Calculated properties

We ran HSE06 hybrid DFT on Ge3Si5 (space group R3m) and found that its unit-cell edge length a is 3.906 angstrom, its cell length c is 38.28 angstrom, its ρ_calc is 3.528 g/cc, its average distance from each atom to its closest neighbor is 2.381 angstrom, its shortest bond length from Si to its first coordination sphere is 2.354 angstrom and its longest Si bond length in the first coordination shell is 2.409 angstrom.
When MgSn3S2Se2 (space group R3m) is calculated with MACE-MPA-0 (machine-learned potential), the bulk modulus B is 49 GPa.
We ran MS-PBEl on In3Ga2Al2Sb7 (space group R3m) and found that its calculated bandgap energy is 0.0 eV.
When PdV2O6 (space group C2/m) is calculated with MACE-MPA-0 (machine-learned potential), the lowest zone-center optical phonon frequency (negative if imaginary) is 48.35 1/cm.
We ran DFT (PBEsol) on YAlSi (space group P-62m) (remark: doubtful) and found that its phonon-limited in-plane resistivity ρab at 300 K is 98.17 micro-ohm cm, its c-axis ρe-ph at 300 K is 62.05 micro-ohm cm, its dimensionless electron–phonon coupling λel-ph is 0.303 and its mean free path of electrons at 300 K is 6.486 nm.
We ran DFT (PBEsol) on LiLuTe2 (space group R-3m) and found that its formation energy per atom is -1.2 eV/atom.
We ran DFT (PBEsol) on ScGa2AlN4 (space group Pmm2) and found that its static dielectric constant κ is 11.
When Cs3RbTe4 (space group Pm) is calculated with PET-OMAD-S (machine-learned potential), the formation energy per atom is -0.9 eV/atom.
We ran DFT (PBEsol) on CsRbTe2 (space group Pmc21) (+2% biaxial strain in the (001) plane, other dimensions held) and found that its lowest zone-center optical phonon frequency (negative if imaginary) is 21.55 1/cm.
We ran MACE-MPA-0 (machine-learned potential) on CaIrCuSi2 (space group I-4m2) and found that its bulk modulus B is 108 GPa.
We ran r2SCAN+D3(BJ)-ATM on L11 PdAg and found that its volume per atom is 16 A^3/atom.
When TaCo2As2 (space group P-3m1) is calculated with HSE06 hybrid DFT, the lowest zone-center optical phonon frequency (negative if imaginary) is 134.8 1/cm.
We ran r2SCAN meta-GGA on Ge7Sn (space group Cm) (remark: without LO-TO splitting) and found that its highest phonon wavenumber at q = 0 (without LO–TO splitting) is 286 1/cm. In the lab, Ge0.875Sn0.125 (alloy, diamond cubic, biaxially strained, Fd-3m) shows a highest zone-centre phonon of 295 cm⁻¹ (film, 125 K, Raman spectroscopy).
When Li2CaMgBr4Cl2 (space group P1) (+2% uniaxial strain along [010]) is calculated with GLLB-SC, the calculated minimum vertical band gap is 7.993 eV.
We ran optB88-vdW on Sr3Ag2Zn2P4 (space group P-3m1) and found that its DOS within ~0.4 eV of EF is 0.106 states/eV per atom.
We ran r2SCAN+SOC on L21 NbCo2Al (+0.8% biaxial strain in the (001) plane) and found that its DOS within ~0.2 eV of EF is 0.213 states/eV per atom, its largest local magnetic moment (spin contribution) is 1.189 Bohr magnetons and its highest atom-resolved orbital moment mL in absolute value is 0.033 Bohr magnetons. In experiments on unstrained NbCo2Al (Fm-3m), the ordered moment is 0.67 μB (for Co).